Calculated properties

crystal & space group & case & measured & method & result \\
\hline
ScPt2 & Fddd & Zn substituting for Pt (next to 6 Pt and 6 Sc), 1 in 16 & - & DFT-r2SCAN & a 5.629 Å; length of lattice vector b 5.629 Å; c-axis length 24.70 Å; ⟨d⟩ from the doped site to its 12 NNs 2.848 Å; change in cell volume per atom -0.008 % \\
SnZn2La5 & I4/mcm & - & a = 8.328, c = 14.334 Å (293 K, diffraction) & DFT-r2SCAN & a 8.616 Å; c-axis length 13.26 Å \\
Ta4ZrC5 & I4/mmm & - & - & DFT-r2SCAN & a 3.189 Å; c-axis length 22.50 Å \\
Al3Pd2Y & P6/mmm & - & - & DFT-r2SCAN & a 5.361 Å; c-axis length 4.204 Å \\
BiGa3 & P63/mmc & - & - & DFT-PBEsol & a 6.554 Å; c-axis length 4.681 Å; crystal density 7.976 g/cm³; mean NN distance 2.964 Å; minimum distance between any two atoms 2.916 Å \\
AlIn5PSb5 & P1 & substitutional Cd on the In site (Cd_{In}) (site 2 of 5), on 1 of 20 sublattice sites & - & DFT-r2SCAN & a 4.494 Å; length of lattice vector b 9.011 Å; c-axis length 10.11 Å; ⟨d⟩ from the doped site to its 4 NNs 2.745 Å; change in cell volume per atom -0.261 % \\
Zr3HfN4 & P-6m2 & - & - & DFT-r2SCAN & a 3.176 Å; c-axis length 10.94 Å \\
Cu4PdU & F-43m & - & - & DFT-r2SCAN & a 6.976 Å \\
Sn3GaPd4Y2 & C222 & - & - & DFT-r2SCAN & a 6.156 Å; length of lattice vector b 6.191 Å; c-axis length 10.89 Å \\
ZrIn3Y3Te8 & R-3m & substitutional As on the Te site (As_{Te}) (6-fold site), 6.25% As substitution & - & DFT-r2SCAN & a 8.632 Å; c-axis length 23.58 Å; ⟨d⟩ from the doped site to its 6 NNs 2.973 Å; change in cell volume per atom -3.161 % \\
CuBC4N4 & P-43m & substitutional W on the Cu site (W_{Cu}), on 1 of 4 sublattice sites & - & DFT-r2SCAN & a 5.398 Å; ⟨d⟩ from the doped site to its 4 NNs 1.945 Å; change in cell volume per atom 0.706 % \\
CuZr2Ge4 & Cmcm & substitutional Si on the Ge site (Si_{Ge}) (site 3 of 4), 6.25% Si substitution & - & DFT-r2SCAN & a 3.786 Å; length of lattice vector b 33.59 Å; c-axis length 3.775 Å; ⟨d⟩ from the doped site to its 8 NNs 2.770 Å; change in cell volume per atom -0.491 % \\
SnGe6Si & P3m1 & - & - & DFT-r2SCAN & a 4.064 Å; c-axis length 26.71 Å \\
Y4SbBi3 & P2/c & substitutional Te on the Bi site (Te_{Bi}) (site 3 of 3), 8.33% Te substitution & - & DFT-r2SCAN & a 7.696 Å; length of lattice vector b 8.893 Å; c-axis length 7.695 Å; ⟨d⟩ from the doped site to its 6 NNs 3.174 Å; change in cell volume per atom -0.423 % \\
Ca2Zn3Ga4Al & P-4m2 & Ge substituting for Al, 1 in 4 & - & DFT-r2SCAN & a 4.134 Å; c-axis length 11.07 Å; ⟨d⟩ from the doped site to its 8 NNs 2.795 Å; change in cell volume per atom 0.345 % \\
In4Sn3O12 & P1 & - & - & DFT-HSE06 & a 6.163 Å; length of lattice vector b 6.234 Å; c-axis length 6.267 Å \\
InSr5Ge2 & Fmmm & substitutional Al on the In site (Al_{In}), on 1 of 4 sublattice sites & - & DFT-r2SCAN & a 11.76 Å; length of lattice vector b 11.77 Å; c-axis length 16.25 Å; ⟨d⟩ from the doped site to its 8 NNs 3.561 Å; change in cell volume per atom -0.410 % \\
Sc3N2 & P-3m1 & - & - & DFT-r2SCAN & a 3.211 Å; c-axis length 7.921 Å \\
AlGa2Pt4Y & R-3m & substitutional Pd on the Pt site (Pd_{Pt}) (4-fold site), on 1 of 16 sublattice sites & - & DFT-r2SCAN & a 4.267 Å; c-axis length 25.66 Å; ⟨d⟩ from the doped site to its 4 NNs 2.480 Å; change in cell volume per atom -0.102 % \\
Au5MgSr & I-4m2 & - & - & DFT-r2SCAN & a 7.223 Å; c-axis length 5.414 Å \\
Al3PO7 & R3m & - & - & DFT-HSE06 & a 7.705 Å; c-axis length 6.497 Å \\
MgLaCu2Al & I-4m2 & - & - & DFT-r2SCAN & a 4.182 Å; c-axis length 11.31 Å; crystal density 5.326 g/cm³; mean NN distance 2.692 Å; minimum distance between any two atoms 2.506 Å \\
Sc2S2Te & Immm & - & - & DFT-HSE06 & a 3.907 Å; length of lattice vector b 5.084 Å; c-axis length 12.63 Å; crystal density 3.727 g/cm³; mean NN distance 2.634 Å; minimum distance between any two atoms 2.568 Å \\
Ti2MoPd & P4/mmm & W substituting for Mo, 1 in 8 & - & DFT-r2SCAN & a 3.166 Å; c-axis length 6.242 Å; ⟨d⟩ from the doped site to its 8 NNs 2.695 Å; change in cell volume per atom 0.079 % \\
Zr6SnBi2 & P-62m & - & - & DFT-r2SCAN & a 7.765 Å; c-axis length 4.087 Å; crystal density 8.435 g/cm³; mean NN distance 2.950 Å; minimum distance between any two atoms 2.823 Å \\
W4STe7 & P3m1 & As substituting for Te (site 1 of 7), 1 in 28 & - & r2SCAN+rVV10 & a 3.482 Å; c-axis length 27.92 Å; ⟨d⟩ from the doped site to its 3 NNs 2.535 Å; change in cell volume per atom -0.652 % \\
K2TeSe3 & P21/c & - & - & DFT-HSE06 & a 10.59 Å; length of lattice vector b 6.690 Å; c-axis length 13.30 Å; crystal density 3.217 g/cm³; mean NN distance 2.781 Å; ∠(a, c) of the conventional cell 104.0 ° \\
Zn4Mg4Ba3 & I-42m & substitutional K on the Ba site (K_{Ba}), on 1 of 9 sublattice sites & - & DFT-r2SCAN & a 8.650 Å; c-axis length 8.618 Å; ⟨d⟩ from the doped site to its 8 NNs 3.574 Å; change in cell volume per atom 0.299 % \\
TlAgLi2Cl6 & R3 & substitutional Ti on the Tl site (Ti_{Tl}), on 1 of 4 sublattice sites & - & DFT-r2SCAN & a 6.537 Å; c-axis length 18.06 Å; ⟨d⟩ from the doped site to its 6 NNs 2.368 Å; change in cell volume per atom -0.206 % \\
Nb3Ru & P4/mmm & - & - & DFT-r2SCAN & a 4.559 Å; c-axis length 3.215 Å \\
Ag2SrSi2 & I4/mmm & substitutional Cu on the Ag site (Cu_{Ag}), 10% Cu substitution & - & DFT-r2SCAN & a 4.371 Å; c-axis length 10.42 Å; ⟨d⟩ from the doped site to its 4 NNs 2.502 Å; change in cell volume per atom -1.424 % \\
InPd & - & (001) film, with a thickness of about 10 Å & - & DFT-PBEsol & a 5.193 Å; length of lattice vector b 5.193 Å; mean NN distance 2.689 Å; thickness t measured between outermost atomic centres 8.643 Å \\